crystal  space group  theory  calculated band gap [eV]  experiment
hexagonal Gd2O2S  P-3m1, #164  RS-DDH  4.2  optical gap = 4.6 eV (roughly, at an unstated temperature)
orthorhombic Ba6PtAg  Amm2, #38  r²SCAN  0.0  -
tetragonal Cu2MgI4  I-42m, #121  PBEsol  1.9  -
monoclinic MgHgZnCdTe4  Cm, #8  r2SCAN+D4+SOC  0.8  -
Bi7AsS12  Pm  vdW-DF-cx  1.1  -
trigonal TiSnPtSe6  P312, #149  optB88-vdW  0.0  -
tetragonal ZrWGe2Si2  P4mm, #99  HSE06  0.0  -
chalcopyrite MgSnAs2  -  HSE06  1.2  -